Calculated properties

- zinc tin nitride [P3m1, No. 156], temperature: 300, mass of: Sn, mass: 178.5: Boltzmann equation in r2SCAN, with Sn's mass set to 178.5 r2SCAN Boltzmann-transport lattice thermal conductivity κ_lat at 300 K, averaged over x, y and z, with the mass of one element artificially changed 7.69 W/m-K, phonon thermal conductivity κph in the highest-κ direction at 300 K, from the Boltzmann equation with r2SCAN and a modified mass for one element 8.08 W/m-K, smallest principal component of the lattice thermal conductivity tensor at 300 K from the Boltzmann transport equation with r²SCAN and a modified mass for one element 7.50 W/m-K, r2SCAN-BTE phonon thermal conductivity anisotropy factor (highest/lowest direction) at 300 K after changing the atomic mass of one element 1.08, isotopically pure average lattice thermal conductivity at 300 K (r2SCAN, BTE, one element's mass changed) 7.82 W/m-K, mean relative phonon linewidth at 300 K (BTE, r2SCAN, one element's mass changed) 5.18 %
- HfTiC2 [R-3m]: DFT-r2SCAN bulk modulus B 250 GPa
- Tb2MgTiO6 [P2_1/c, No. 14]: an optimally tuned hybrid (remark: 4f levels left out) calculated E_gap 5.65 eV
- iron diboride [Pnma, No. 62]: DFT-r2SCAN lattice thermal conductivity along the a axis at 300 K from the Boltzmann transport equation with r2SCAN 50.54 W/m-K, lattice thermal cond. κ_latt ∥ b (T = 300 K, r2SCAN, Boltzmann eq.) 56.94 W/m-K, lattice thermal conductivity κL in the c direction at 300 K from the phonon BTE with the r2SCAN functional 51.65 W/m-K, phonon mean-free-path at a normalised accumulated thermal conductivity of 0.5 at 300 K (Peierls–Boltzmann equation, r²SCAN) 79.5 nm, isotopically pure average lattice thermal conductivity at 300 K (r2SCAN, BTE) 55.82 W/m-K, Γ_4ph/Γ_total of heat-carrying phonons at 300 K (r2SCAN, BTE) 2.3 %
- AsSe2 [P2_1, No. 4]: strained cells' levels (r2SCAN, without spin-orbit coupling) deformation potential E_def of the valence band 1.3 eV
- BaPd2S4 [P2_1/m, No. 11]: r2SCAN+rVV10 bulk modulus B 56 GPa
- orthorhombic perovskite samarium scandate: PBE0 (remark: 4f levels left out) calculated E_gap 7.02 eV; vs observed: SmScO3 (Pnma): band gap = 5.55 eV (film, ellipsometry)
- Cu2ZnSiTeSe3 [Cm]: r2SCAN+rVV10 bulk modulus B 70 GPa
- Ag3ZrTe4 [P-43m], (100) surface: DFT-r2SCAN WF 5.09 eV
- Mg6Se5S [C2/m, No. 12], temperature: 300, mass of: S, mass: 79.0: Boltzmann equation in r2SCAN, with S's mass set to 79 r2SCAN Boltzmann-transport lattice thermal conductivity κ_lat at 300 K, averaged over x, y and z, with the mass of one element artificially changed 6.46 W/m-K, phonon thermal conductivity κph in the highest-κ direction at 300 K, from the Boltzmann equation with r2SCAN and a modified mass for one element 7.13 W/m-K, smallest principal component of the lattice thermal conductivity tensor at 300 K from the Boltzmann transport equation with r²SCAN and a modified mass for one element 5.96 W/m-K, r2SCAN-BTE phonon thermal conductivity anisotropy factor (highest/lowest direction) at 300 K after changing the atomic mass of one element 1.20, isotopically pure average lattice thermal conductivity at 300 K (r2SCAN, BTE, one element's mass changed) 6.59 W/m-K, mean relative phonon linewidth at 300 K (BTE, r2SCAN, one element's mass changed) 3.50 %
- Sc4Zn [I4/mmm, No. 139], wavelength: 633, thickness: 10: DFT-PBEsol plasma energy (minimum over polarisation directions) 2.39 eV, middle principal plasma frequency normalised by the highest 1, reflectance at 633 nm 50 %, Q_LSP (−ε′/ε″) at 633 nm 0.06, L* value 76, CIELAB red–green component 1
- Sc3MoN4 [P2/c, No. 13]: DFT-HSE06 (remark: without scattering by spins) aa component of the lattice thermal conductivity tensor at 300 K (phonon Boltzmann equation, DFT-HSE06) 11.15 W/m-K, HSE06 phonon thermal conductivity in the b direction at 300 K from Boltzmann transport theory 7.94 W/m-K, κL along c at 300 K (HSE06, phonon BTE) 12.74 W/m-K, average isotopically pure lattice thermal conductivity at 300 K (BTE, HSE06) 10.83 W/m-K, highest principal lattice thermal conductivity at 300 K from the Peierls–Boltzmann equation with the HSE06 hybrid functional 12.77 W/m-K
- ilmenite-type zinc metatitanate [R-3, No. 148]: r2SCAN+rVV10 r2SCAN Boltzmann-transport lattice thermal conductivity κl along the best-conducting direction at 300 K 7.29 W/m-K
- Ag2MgSnS4 [P-42m, No. 111]: r2SCAN+rVV10 shear modulus 14 GPa, E 39 GPa
- La5As4S [Immm, No. 71]: DFT-r2SCAN magnetization M 0.00 μB per atom
- Sr3Ni2O6 [I4/mmm, No. 139]: DFT-r2SCAN shear modulus 66 GPa, E 168 GPa
- calcite-type iron borate: r2SCAN+rVV10 D_calc 4.29 g/cm^3, energy relative to the most stable decomposition products -2 meV per atom, cohesive energy of the solid 6.12 eV atom⁻¹; vs observed: density = 4.28 g/cm³ (trigonal, 298 K, X-ray density)
- ZnSnNb2O8 [C2/c, No. 15], temperature: 300, grain: 20: DFT-HSE06 κL along c at 300 K (HSE06, phonon BTE) 6.11 W/m-K
- Y4Ir7Si6 [Im-3m]: DFT-r2SCAN magnetization M 0.00 μB per atom
- Mg2PN3 [Cmc2_1, No. 36], temperature: 300: DFT-HSE06 highest principal lattice thermal conductivity at 300 K from the Peierls–Boltzmann equation with the HSE06 hybrid functional 32.47 W/m-K, average isotopically pure lattice thermal conductivity at 300 K (BTE, HSE06) 29.12 W/m-K, fractional four-phonon scattering rate Γ4/Γ_tot of heat-carrying phonons at 300 K from the HSE06 Boltzmann transport equation (BTE) 5.8 %, MFP below which phonons contribute 50% of κ_lat at 300 K (HSE06, BTE) 109.1 nm, aa component of the lattice thermal conductivity tensor at 300 K (phonon Boltzmann equation, DFT-HSE06) 23.25 W/m-K, HSE06 phonon thermal conductivity in the b direction at 300 K from Boltzmann transport theory 29.45 W/m-K
- Ca4AsCl5 [C2/m]: r2SCANh magnetization M 0.00 μB per atom
- Li4Pd3 [R-3m, No. 166]: DFT-r2SCAN spectral width of the hyperbolic region 0.00 eV, C* value in CIELAB colour space 5, L* value 79, CIELAB red–green component 3, color coordinate b* 4, plasma energy (minimum over polarisation directions) 3.72 eV
- Ca3Ac2Ge4 [P2_1/c, No. 14]: DFT-r2SCAN electron-phonon coupling strength calculated with r2SCAN at a hole concentration of 0.05 per atom 0.366, logarithmic average frequency of the Eliashberg function α²F(ω) from r2SCAN with 0.05 doped holes per atom 13.0 meV, superconducting critical temperature Tc at a hole doping of 0.05 per atom (anisotropic theory, r2SCAN) 0.3 K, r2SCAN superconducting transition temperature at a doping of 0.05 holes per atom 0.3 K
- Sc2HfN2 [Immm, No. 71]: the Boltzmann equation for a metal (on r2SCAN's electron-phonon coupling, with PBEsol's spin-orbit correction) r2SCAN electron mean free path at 300 K, including any spin-orbit correction 4.8 nm, phonon-limited electrical resistivity at 300 K (r2SCAN, including any spin-orbit correction) 29.04 uOhm cm, line resistivity at 8 nm linewidth and 300 K (square cross-section, r2SCAN with any spin-orbit coupling correction) 29.9 uOhm cm, Drude relaxation time at 300 K (r2SCAN, with any spin-orbit correction) 9.9 fs, resistivity anisotropy ρ_max/ρ_min (r2SCAN, with any spin-orbit correction) 3.65, ρph(300 K) along the best-conducting direction (r2SCAN, SOC-corrected where applicable) 21.10 uOhm cm
- (10-11)-oriented Pt3Te2 surface [R32, No. 155]: DFT-r2SCAN surface energy γ 0.61 J/m^2
- cesium hexafluoroantimonate [R-3, No. 148]: optB86b-vdW cell volume per atom 18.0 Å³ per atom; vs observed: volume = 18.62 Å³/atom (diffraction)
- Ga4GeSb2Te [I-42m, No. 121]: Boltzmann equation in r2SCAN+rVV10 fractional contribution of intermode tunnelling to κph at T = 300 K from the phonon Boltzmann equation in r2SCAN 0.82 %, highest-to-lowest directional ratio of lattice thermal conductivity κl at 300 K obtained by solving the BTE with r2SCAN force constants 1.14, worst-direction phonon thermal conductivity kph at 300 K (Boltzmann transport, r2SCAN) 12.33 W/m-K, average frequency-normalised phonon linewidth at 300 K (Boltzmann transport, r2SCAN) 0.76 %, isotropically averaged lattice contribution to the thermal conductivity at 300 K (vdW-corrected r2SCAN) 13.46 W/m-K
- Y3Ni6Al2 [Im-3m, No. 229]: first-order quasi-harmonic phonons in HSE06 (with r2SCAN's k-mesh correction) HSE06 volume at 300 K including vibrational effects 16.23 Å³ per atom, fraction of the positive expansion contribution compensated by NTE modes (mode Grüneisen parameter γi < 0) at 300 K, calculated with HSE06 0.00 %; vs observed: volume = 16.10 Å³/atom (diffraction)
- InAl2As3 [Cc, No. 9]: r2SCAN+rVV10 shear modulus 39 GPa, E 98 GPa
- lithium titanium disulfide [R3m, No. 160], start: r²SCAN: G0W0 from r2SCAN quasiparticle renormalization factor Z at EF from G₀W₀ on top of r²SCAN 0.59, band narrowing at EF from r2SCAN to G0W0 7 %, r2SCAN+G0W0 occupied QP bandwidth 7.33 eV
- CaGeTe2 [Pm, No. 6]: r2SCAN+rVV10 magnetization M 0.00 μB per atom
- Be2Sn2As3P [C2, No. 5]: r2SCAN+rVV10 magnetization M 0.00 μB per atom